DFT results

Task: estimate the PET-OMat-S (machine-learned potential) result for ε-tantalum(III) nitride (P-62m) (-1.6% biaxial strain in the (0001) plane).
Answer: frequency of the lowest Γ-point optical mode (negative values denote imaginary frequencies) 159.1 cm-1

Task: estimate the r²SCAN result for AlB3N3P (R3m).
Answer: a-axis length 2.871 angstrom, lattice parameter c 28.72 angstrom, density 3.217 g cm⁻³ and nearest-neighbor distance averaged over all atoms 1.609 angstrom

Q: What does PBEsol+SOC give for Ga2CoFe (C2/m)?
A: The net spin moment is 0.09 μB/atom.

Task: estimate the GGA-PBEsol result for SnPb4S3Se2 (Imm2) (-3% biaxial strain in the (100) plane, other dimensions held).
Answer: frequency of the lowest Γ-point optical mode (negative values denote imaginary frequencies) -26.34 cm-1

Task: estimate the GGA-PBEsol result for Y3SbAsSe (C2).
Answer: calculated energy gap 0.00 eV

Task: estimate the r²SCAN result for Ge2SeTe (Pmm2).
Answer: atomic volume 25.7 Å³/atom

Q: What does HSE give for wolframite nickel tungsten oxide (-1% biaxial strain in the (001) plane) (remark: not the ground state)?
A: The a-axis length is 4.569 angstrom, the cell length b is 5.615 angstrom, the lattice parameter c is 4.940 angstrom, the density is 8.033 g cm⁻³, the nearest-neighbor distance averaged over all atoms is 1.867 angstrom and the minimum first-shell coordination distance d_min of W is 1.786 angstrom.
Experimentally, NiWO4 (monoclinic wolframite, P2/c) has a = 4.599, c = 4.907 Å (diffraction, on the paper's own axes).

Task: estimate the HSE result for wurtzite carborundum (-1.2% uniaxial strain along [1-100]).
Answer: calculated direct gap Eg,dir 5.120 eV
Experimentally, unstrained SiC (cubic, F-43m) has a smallest direct gap of 6.0 eV (300 K).

Q: What does BLYP give for In3ZnSr2 (Cm)?
A: The density of states N(E) averaged over approximately EF ± 0.2 eV is 0.365 states/eV per atom.

Task: estimate the r²SCAN result for Si4C3Ge (P-43m) (+3% biaxial strain in the (001) plane, other dimensions held) (remark: doubtful: the k-mesh, or the interpolation on it, may be too coarse).
Answer: density of states N(E) averaged over approximately EF ± 0.2 eV 0.093 states/eV per atom

Task: estimate the HSE result for BaCaZn2Sn2 (P-3m1).
Answer: calculated energy gap 0.00 eV

Q: What does r²SCAN give for SnAg2MgSe4 (I-4)?
A: The atomic volume is 27.4 Å³/atom.

Q: What does GGA-PBEsol give for Ca2SrSiCl2 (Immm) (remark: doubtful: it relaxed to a cell whose proportions differ from the given one's by over 8%)?
A: The ω_max(Γ) of the simulation cell is 296.3 cm-1.

Task: estimate the r²SCAN result for CuRh2Ge (P4/mmm).
Answer: formation energy per atom -0.30 eV per atom

Q: What does GGA-PBEsol give for Ga3InN4 (Amm2) (+2% biaxial strain in the (001) plane)?
A: The calculated direct gap Eg,dir is 0.765 eV.
When In0.25Ga0.75N (alloy, wurtzite, P63mc) is measured, the band gap is 2.71 eV (film, spectroscopic ellipsometry).

Q: What does HSE give for Sn3HgS2Te2 (Cm)?
A: The formation energy per atom is -0.20 eV per atom.

Q: What does HSE06+D3(BJ) give for GdFClI (R3m)?
A: The CBM effective mass is 0.76 m_0.

Task: estimate the r²SCAN+D3(BJ) result for O1-NiO2 (P-3m1) (-1.6% uniaxial strain along [1-100]).
Answer: atomic volume 9.7 Å³/atom

Task: estimate the r²SCAN result for Al9LaCa2 (R-3m).
Answer: formation energy per atom -0.35 eV per atom

Task: estimate the LC-ωPBE+SOC result for PbTe (lead monotelluride) (P63/mmc) (-1.2% biaxial strain in the (11-20) plane).
Answer: calculated direct gap Eg,dir 3.043 eV, energy relative to the unstrained structure 2.234 meV per atom and ⟨σ∥⟩ (tension positive) -0.868 GPa
Experimentally, unstrained PbTe (rocksalt, Fm-3m) has a smallest direct gap of 0.32 eV (300 K, direct).

Q: What does AK13 give for Hg2Cd2BeSe5 (I-4m2)?
A: The calculated direct gap Eg,dir is 1.050 eV.

Task: estimate the PET-OMAD-S (machine-learned potential) result for VGe (P213).
Answer: formation energy per atom -0.35 eV per atom

Task: estimate the GGA-PBEsol result for Zr3Ti2Zn (P4/mmm).
Answer: second-order elastic constant C33 124.6 GPa, second-order elastic constant C44 59.06 GPa, Poisson's ratio (Voigt–Reuss–Hill average) 0.360, longitudinal wave velocity of the polycrystalline aggregate 4.811 km s⁻¹, transverse elastic wave velocity in the polycrystal 2.253 km s⁻¹ and θD from elastic constants 282.8 K

Q: What does PET-MAD-S 1.6 (machine-learned potential) give for Fr2Cs6Te3Se (Fmm2) (remark: without LO-TO splitting)?
A: The maximum zone-center phonon frequency (no LO-TO splitting) is 110 cm-1.

Task: estimate the DFT-LDA result for Mg3Y3AgSi2 (P-62m) (remark: doubtful: it includes the strain energy of another functional's geometry).
Answer: formation energy per atom -0.59 eV per atom

Task: estimate the GGA-PBEsol result for Al2GaScN4 (P3m1) (-1.5% uniaxial strain along [0001]).
Answer: atomic volume 11.5 Å³/atom

Q: What does GGA-PBEsol give for tetragonal lanthanum orthovanadate (I41/amd)?
A: The atomic volume is 14.9 Å³/atom.
Experimentally, LaVO4 (P21/c) has a volume of 13.90 Å³/atom (293 K, diffraction).

Task: estimate the GGA-PBEsol result for GaAu2BaGe (I-4m2) (-2.25% biaxial strain in the (110) plane, other dimensions held).
Answer: frequency of the lowest Γ-point optical mode (negative values denote imaginary frequencies) 57.24 cm-1

Task: estimate the r²SCAN+SOC result for Fe5Ge (P-3m1).
Answer: density of states N(E) averaged over approximately EF ± 0.2 eV 0.559 states/eV per atom, largest on-site spin moment 2.757 Bohr magnetons and highest atom-resolved orbital moment mL in absolute value 0.074 Bohr magnetons

Task: estimate the GGA-PBEsol result for Pd2Co3La (Cmmm) (-3% uniaxial strain along [010]).
Answer: net spin moment 0.76 μB/atom

Q: What does AM05 give for SnLuLa2N (P4/mmm)?
A: The atomic volume is 24.0 Å³/atom.

Q: What does PET-MAD-S 1.6 (machine-learned potential) give for Be2LiKSb2 (P-3m1)?
A: The arithmetic mean of the Voigt and Reuss shear moduli is 27.30 GPa, the Hill-averaged Young's modulus is 65.40 GPa, the second-order elastic constant C11 is 98.44 GPa, the second-order elastic constant C12 is 16.30 GPa, the second-order elastic constant C13 is 12.80 GPa and the second-order elastic constant C33 is 56.11 GPa.